| Crystal | Symmetry | System | experiment | Method | Remark | Result |
|---|---|---|---|---|---|---|
| Zn3MnFe8O16 | P-4m2 | - | - | Boltzmann equation in r2SCAN+U | without scattering by spins | κ_lat anisotropy (most conductive over least conductive direction) at T = 300 K calculated with r2SCAN+U 1.01; smallest principal value of the r2SCAN+U lattice thermal conductivity tensor at 300 K 18.04 W/m-K; κl,avg (300 K, phonon BTE, r2SCAN+U) 18.10 W/m-K |
| La2TiO5 | Pnma | - | volume = 15.46 Å³/atom (293 K, diffraction) | HSE06 | - | cell volume per atom 15 Å3/atom |
| AlTi2O5 | Cmcm | - | - | r2SCANh | - | cell volume per atom 11 Å3/atom |
| Mg2MnF6 | P-31m | - | - | Boltzmann equation in r2SCAN | - | proportion of κL due to wave-like phonon tunnelling at 300 K (Boltzmann equation, r2SCAN) 5.19 %; mode-averaged phonon linewidth normalized by frequency at 300 K with the r2SCAN meta-GGA 1.7 % |
| AlB2-type HfB2 | P6/mmm | - | shear modulus = 228 GPa, Young's modulus = 500 GPa (AlB2 type) | r2SCAN | - | G 253 GPa; E 572 GPa |
| NiTeO3 | Pnma | - | - | r2SCAN+DMFT at 600 K with no U on the anions, paramagnetic, at long wavelengths | - | long-wavelength index of refraction from dynamical mean-field theory 2.289 |
| CaB2C2 | I4/mcm | - | - | an NMR calculation (GIPAW in r2SCAN-L, calibrated on measured shifts) | - | δ_iso(¹³C) averaged over sites 116.3 ppm |
| Nd2Ni2In | P4/mbm | - | - | r2SCAN+rVV10 | - | spectral width of the hyperbolic region 0.00 eV; chroma in the L*a*b* color space 2; CIE L* 80.3; colour coordinate a* -2; CIE 1976 colour parameter b* 2; lowest principal plasma energy 3.32 eV |
| cubic SrVO3 | Pm-3m | - | - | Meep, on r2SCAN | - | wire grid polarizer contrast ratio at 365 nm 11.7 dB; pass-axis transmittance of the wire grid at 365 nm 73 % |
| Mg3MnTe4 | I-42m | - | - | r2SCAN | - | magnetic moment per atom 0.0 μB per atom |
| Ba4ZnO | Immm | - | - | r2SCAN | the magnetic order is undecided | magnetic moment per atom 0.1 μB per atom |
| Cd4OS3 | P-43m | - | - | HSE06 | - | calculated smallest direct band-gap energy Eg,dir 1.41 eV; bandgap calculated with spin–orbit coupling (SOC) 1.40 eV; ρ_calc 5.11 g/cm³; decomposition energy (negative if stable) 55 meV/atom |
| NdMg4Ga2 | Cmmm | - | - | r2SCAN | - | G 35 GPa; E 86 GPa |
| La2Rh3Ga5 | Ibam | - | - | r2SCAN | - | r2SCAN plasma frequency 2.45 eV; electrical resistivity of a square nanowire 8 nm wide at 300 K (r2SCAN) 88.3 μΩ-cm; Ziman resistivity ρe-ph at T = 77 K (r²SCAN) 14.44 μΩ-cm; τ_Drude (300 K, r2SCAN) 10.5 fs; phonon-limited (1/ρ)(dρ/dT) at T = 300 K from r2SCAN 0.351 % per K; resistivity anisotropy ρ_max/ρ_min 1.75 |
| Ba4Ir3O10 | Cmce | - | - | r2SCAN | - | ρ_calc 8.41 g/cm³; decomposition energy (negative if stable) -7 meV/atom; E_coh 5.38 eV per atom; electronic density of states at the Fermi level N(EF) 0.07 per eV per atom |
| In2AlP3 | I-4m2 | (116) surface | - | r2SCAN | - | γ_surf 0.8 J/m2 |
| AgZnGaSe3 | Cm | - | - | HSE06 | - | cell volume per atom 24 Å3/atom |
| Nb4Co2N | Fd-3m | - | - | r2SCAN | - | maximum magnetic moment on an individual atom 1.41 Bohr magnetons; spontaneous magnetization 0.36 T; unsigned degree of spin polarisation at EF 74 %; energy change from FM to the most stable non-FM ordering 42 meV per magnetic atom |
| PrCu2Sn2 | P4/nmm | - | - | Meep, on r2SCAN | - | wire grid polarizer contrast ratio at 193 nm 14.5 dB; pass-axis transmittance of the wire grid at 193 nm 30 % |
| MgPd2Sn2 | P-3m1 | - | - | r2SCAN | - | cell volume per atom 20 Å3/atom |
| Zr2Mn3Ni | P63/mmc | - | - | r2SCAN | - | ΔEf -0.2 eV per atom |
| CuSi | Immm | - | - | r2SCAN | - | ρ_calc 5.52 g/cm³; decomposition energy (negative if stable) 128 meV/atom; E_coh 4.20 eV per atom; electronic density of states at the Fermi level N(EF) 0.24 per eV per atom |
| Ag2CdSiTeS3 | Cm | - | - | r2SCAN+rVV10 | - | ρ_calc 5.07 g/cm³; decomposition energy (negative if stable) 79 meV/atom; E_coh 3.47 eV per atom |
| YRh3C | Pm-3m | (221) surface | - | r2SCAN | - | γ_surf 2.0 J/m2 |